At the r2SCAN level, VHfO4 [R-3m, #166] shows a total magnetic moment per atom of 0.17 μB per atom.
According to PBEsol, VHfO2S2 [Cmmm, #65] (under 16 GPa pressure) has a mean atomic volume of 13.4 A^3/atom.
According to Buckingham (force field), TiO2 [P3221] (+2.4% biaxial strain in the (0001) plane, other dimensions held) has a strain-induced change in total energy of 11.42 meV atom⁻¹ and an average in-plane stress (σ_xx + σ_yy)/2 (tensile > 0) of 3.431 GPa.
According to r2SCAN, Mo2WSi6 [C222, #21] (ε_[010] = -4.5%, uniaxial) has a strain-induced change in total energy of 39.73 meV atom⁻¹ and a uniaxial normal stress (compression negative) of -22.29 GPa.
At the PBE level, Zr3Cu2Zn [Fd-3m] (at 9 GPa) shows a calculated E_g of 0.00 eV.
According to PBEsol, Ti4Co7Si6 [Im-3m] has a near-Fermi-level density of states (DOS, window half-width ≈ 0.4 eV) of 0.453 states/eV per atom.
At the r2SCAN+rVV10 level, Ge2Sb4SeTe7 [Cm, #8] (ε_[010] = -1.6%, uniaxial) shows a strain-induced change in total energy of 1.507 meV atom⁻¹ and a uniaxial normal stress (compression negative) of -1.004 GPa.
According to PBE, TiSiC2 [R3m] (-2% uniaxial strain along [0001]) has a mean lateral strain ε_lat of 0.455 %.
According to PBEsol, TiTaS3Te [P3m1, #156] has a near-Fermi-level density of states (DOS, window half-width ≈ 0.2 eV) of 0.794 states/eV per atom.
At the MACE-MPA-0 (machine-learned potential) level, AlIn2AsSb2 [P3m1, #156] shows a mean atomic volume of 31.6 A^3/atom.
At the PBEsol level, Al3YIn2N6 [Cm, #8] ((001)-plane biaxial strain: -0.5%) shows a mean atomic volume of 13.0 A^3/atom.
At the LDA level, NbAlPb2O6 [P4/mmm, #123] ((001)-plane biaxial strain: +0.5%) shows a hole conductivity effective mass (directional harmonic mean) of 0.414 mₑ, a strain-induced change in total energy of 0.605 meV atom⁻¹ and an average in-plane stress (σ_xx + σ_yy)/2 (tensile > 0) of 1.909 GPa.
At the PBEsol level, Hg4SeTe3 [R3m, #160] ((0001)-plane biaxial strain: -4.5%) shows a strain perpendicular to the (0001) plane of 3.999 %.
At the PET-OMAD-S (machine-learned potential) level, Al2Ga4N5P [P3m1, #156] ((0001) biaxial strain, ε_∥ = +2.4%, ε_⊥ = 0) shows a strain-induced change in total energy of 15.61 meV atom⁻¹ and an average in-plane stress (σ_xx + σ_yy)/2 (tensile > 0) of 8.045 GPa.
Experiment gives unstrained MgSiO3 (Pbca) a volume of 10.39 Å³/atom (diffraction). According to PBE, magnesium metasilicate (MgSiO3) [R32, #155] (ε_[1-100] = +1.2%, uniaxial) has a mean atomic volume of 9.0 A^3/atom.
At the PBEsol level, NbTa5N6 [Cm, #8] (ε_[010] = -3%, uniaxial) (remark: doubtful) shows a near-Fermi-level density of states (DOS, window half-width ≈ 0.4 eV) of 0.113 states/eV per atom.
According to MACE-MPA-0 (machine-learned potential), Ge3S2Se [P-3m1, #164] has a mean atomic volume of 21.1 A^3/atom.
At the r2SCAN level, HfMo2N3 [C2/m] (-0.8% uniaxial strain along [010]) shows a near-Fermi-level density of states (DOS, window half-width ≈ 0.4 eV) of 0.343 states/eV per atom, a strain-induced change in total energy of 0.926 meV atom⁻¹ and a uniaxial normal stress (compression negative) of -3.324 GPa.
At the PBEsol level, LuYSi2O7 [C2, #5] (remark: without LO-TO splitting) shows a highest phonon wavenumber at q = 0 (without LO–TO splitting) of 1073 1/cm.
According to PBEsol, CdPbK2Cl6 [P4/mmm, #123] has a hole conductivity effective mass (directional harmonic mean) of 0.230 mₑ.
At the PW91 level, Nb2TaC3 [Immm, #71] ((100)-plane biaxial strain: -3.6%) shows a near-Fermi-level density of states (DOS, window half-width ≈ 0.2 eV) of 0.333 states/eV per atom.
According to GLLB-SC, Cd2ZnS2Se [P3m1] has a m_e* of 0.15 mₑ.
At the PBE level, WSnO5 [Pmma, #51] ((001) biaxial strain, ε_∥ = -2.4%, ε_⊥ = 0) shows a near-Fermi-level density of states (DOS, window half-width ≈ 0.4 eV) of 0.151 states/eV per atom.
At the revPBE level, dhcp aluminum ((0001) biaxial strain, ε_∥ = +3%, ε_⊥ = 0) shows a near-Fermi-level density of states (DOS, window half-width ≈ 0.2 eV) of 0.434 states/eV per atom, an average Fermi velocity of 12.79 10⁵ m/s, a strain-induced change in total energy of 15.71 meV atom⁻¹ and an average in-plane stress (σ_xx + σ_yy)/2 (tensile > 0) of 4.518 GPa.